Simulation summary

InGaAl2O6 (R3) (at 5 GPa) was studied in DFT (PBEsol), where its effective mass of electrons equals 0.31 m_0.
Within DFT (PBE), Mn$_3$Sn (P6$_3$/mmc, No. 194) (+1.6% biaxial strain parallel to (0001)) (remark: doubtful) is found to have a density of states N(E) averaged over approximately E$_F$ ± 0.2 eV of 0.909 states/eV per atom and a DOS spin polarization near E$_F$ of 1.71 %.
YMgBiSb (P4/nmm, No. 129) was studied in PET-OMat-S (machine-learned potential), where its lowest optical-branch frequency at the BZ center (negative for an imaginary mode) equals 48.89 cm^-1.
An ultrathin sheet of GeSb$_2$SeTe$_3$ (-1% uniaxial strain along the shortest lattice vector) was studied in DFT-LDA (remark: doubtful: the gap is so narrow that the bands may be inverted), where its effective mass of electrons equals 0.10 m_0.
Within DFT (PBEsol), an ultrathin sheet of TiBr$_3$ is found to have a density of states N(E) averaged over approximately E$_F$ ± 0.2 eV of 0.517 states/eV per atom, a DOS spin polarization near E$_F$ of 99.76 % and a maximum atom-resolved spin moment of 0.776 μ_B.
Li$_3$PSeS$_3$ (Ama2, No. 40) was studied in HSE06 hybrid DFT (remark: doubtful: it includes the strain energy of another functional's geometry), where its total energy with respect to the Cm-ordered phase equals 3.163 meV/atom.
Within MACE-MPA-0+D3(BJ) (machine-learned potential), In$_5$GaAs$_2$P$_4$ (P1, No. 1) (-1% axial strain in the [010] direction) is found to have an energy relative to the unstrained structure of 0.605 meV/atom and a σ$_{uniaxial}$ (tensile > 0) of -0.754 GPa.
In$_2$MnPbTe$_4$ (I-42m, No. 121) was studied in PET-OMat-S (machine-learned potential), where its highest zone-center phonon frequency of the computed cell equals 164.3 cm^-1.
Within HSE06 hybrid DFT, zinc-blende SnC (F-43m, No. 216) (remark: doubtful: the pseudopotential, basis or grid may have caused an error) is found to have a theoretical direct band gap of 2.373 eV.
Within DFT (PBEsol), ZrHf$_2$IrSi$_4$ (Pm, No. 6) is found to have a calculated density of 9.743 g/cm^3, a nearest-neighbor distance averaged over all atoms of 2.551 Å, a lattice parameter along the a axis of 5.154 Å, a b-axis lattice constant of 3.834 Å, a c lattice constant of 6.497 Å and a β (conventional cell) of 92.18 deg.
Within DFT (PBEsol), ordered Hf$_{0.25}$Zr$_{0.5}$Ti$_{0.25}$O$_2$ (P-42m, No. 111) (at 5 GPa) is found to have a volume of 10.5 Å^3/atom.
CoPtNi$_6$ (Pmm2, No. 25) was studied in PET-OMat-S (machine-learned potential), where its formation enthalpy equals -0.01 eV atom⁻¹.
IrCoAl$_2$ (P4/mmm, No. 123) (+3.6% axial strain in the [001] direction) was studied in DFT (PBE), where its magnetization M equals 0.08 Bohr magnetons per atom.
Within DFT (PBE), RbAuSe (Cmcm, No. 63) (remark: without LO-TO splitting) is found to have an ω$_{max}$(Γ) of 222 cm^-1.
Within optB88-vdW, MgMnZnN$_3$ (Cc, No. 9) (ferromagnetic) is found to have a density of states N(E) averaged over approximately E$_F$ ± 0.4 eV of 0.247 states/eV per atom, a DOS spin polarization near E$_F$ of 1.61 % and a maximum atom-resolved spin moment of 1.662 μ_B.
MgCu2-type ZrW$_2$ (-3.6% biaxial strain parallel to (001)) was studied in EAM (force field), where its volume equals 17.8 Å^3/atom. When unstrained ZrW2 (Fd-3m) is measured, the volume is 18.51 Å³/atom (diffraction).